DFT results

HSE run on potassium calcium chloride KCaCl3 (space group Pnma) finished: calculated direct gap Eg^dir = 7.10 eV
HSE run on wurtz-stannite Ag2CdGeS4 finished: calculated direct gap Eg^dir = 1.76 eV; vs experiment: Ag2CdGeS4 (orthorhombic, Pna2_1, Pna21): band gap 2.32 eV
HSE06+D3 run on I2Nd2Si (space group R-3m) (remark: 4f levels left out) finished: calculated direct gap Eg^dir = 0.50 eV
HSE run on Li2CdSiS4 (space group Pmn21) finished: calculated direct gap Eg^dir = 3.90 eV, calculated Eg (with SOC) = 3.87 eV; vs experiment: band gap 3.76 eV (orthorhombic), band gap 3.76 eV
HSE run on CaMg3O12Si4 (space group C2) finished: calculated direct gap Eg^dir = 6.80 eV
r²SCANh run on ordered Mg0.5Cd0.25Zn0.25S (space group I-42m) finished: calculated direct gap Eg^dir = 3.53 eV, calculated Eg (with SOC) = 3.51 eV, ρ = 3.28 g/cm^3, decomposition energy (negative if stable) = 22 meV atom⁻¹
HSE run on magnesium tin oxide Mg2SnO4 (space group Pbam) finished: calculated direct gap Eg^dir = 4.80 eV, ρ = 4.96 g/cm^3, decomposition energy (negative if stable) = 48 meV atom⁻¹; vs experiment: Mg2SnO4 (Fd-3m): density 4.74 g/cm³
HSE run on potassium strontium zinc oxide K2SrZn2O4 (space group Pnna) finished: calculated direct gap Eg^dir = 3.77 eV, calculated Eg (with SOC) = 3.76 eV
HSE run on magnesium boride MgB4 (space group Pnma) finished: calculated direct gap Eg^dir = 1.16 eV, ρ = 2.54 g/cm^3, decomposition energy (negative if stable) = -13 meV atom⁻¹; vs experiment: density 2.495 g/cm³ (pycnometry)
HSE run on CuGe2O8Sm2 (space group Cm) (remark: 4f levels left out) finished: calculated direct gap Eg^dir = 4.04 eV
HSE run on zirconium tin oxide ZrSn4O10 (space group P-1) finished: calculated direct gap Eg^dir = 3.69 eV, calculated Eg (with SOC) = 3.69 eV, ρ = 6.60 g/cm^3, decomposition energy (negative if stable) = 26 meV atom⁻¹
HSE run on Na2Re3Se6 (space group C2/c) finished: calculated direct gap Eg^dir = 2.02 eV
HSE run on praseodymium yttrium oxide PrYO3 (space group Pnma) (remark: 4f levels left out) finished: calculated direct gap Eg^dir = 6.27 eV
HSE run on lead titanium oxide PbTiO4 (space group P2/c) finished: calculated direct gap Eg^dir = 3.47 eV, ρ = 7.55 g/cm^3, decomposition energy (negative if stable) = 29 meV atom⁻¹
r²SCANh run on rhombohedral BiFeO3 (space group R3c) finished: calculated direct gap Eg^dir = 3.27 eV, calculated Eg (with SOC) = 3.11 eV, ρ = 8.37 g/cm^3, decomposition energy (negative if stable) = 10 meV atom⁻¹; vs experiment: density 8.4 g/cm³
HSE run on CaHf(BO3)2 (space group R-3) finished: calculated direct gap Eg^dir = 7.00 eV, calculated Eg (with SOC) = 6.99 eV
HSE run on Ba2ZnN2 (space group I4/mmm) finished: calculated direct gap Eg^dir = 1.34 eV, calculated Eg (with SOC) = 1.21 eV
HSE run on β-Bi2O11Ti4 finished: calculated direct gap Eg^dir = 3.99 eV, calculated Eg (with SOC) = 3.37 eV; vs experiment: Bi2O11Ti4 (monoclinic, C2/c): optical gap 3.24 eV (powder, UV-Vis diffuse reflectance)
HSE run on lead platinum oxide Pb2PtO6 (space group P42/mnm) finished: calculated direct gap Eg^dir = 1.08 eV
HSE run on vanadium molybdenum oxide VMo2O6 (space group P42/mnm) finished: calculated direct gap Eg^dir = 0.80 eV, ρ = 5.87 g/cm^3
HSE run on BaGe2P2 (space group P42mc) finished: calculated direct gap Eg^dir = 1.35 eV, calculated Eg (with SOC) = 1.25 eV
HSE run on ordered ZnSn0.5Si0.5N2 (space group Pmn21) finished: calculated direct gap Eg^dir = 2.59 eV
HSE06+D3 run on AgInTeSe (space group I212121) finished: calculated direct gap Eg^dir = 1.04 eV, calculated Eg (with SOC) = 0.86 eV, ρ = 6.04 g/cm^3, decomposition energy (negative if stable) = 18 meV atom⁻¹
r²SCANh run on Cu11KO16P4 (space group Cm) finished: calculated direct gap Eg^dir = 1.92 eV, ρ = 4.46 g/cm^3, decomposition energy (negative if stable) = 110 meV atom⁻¹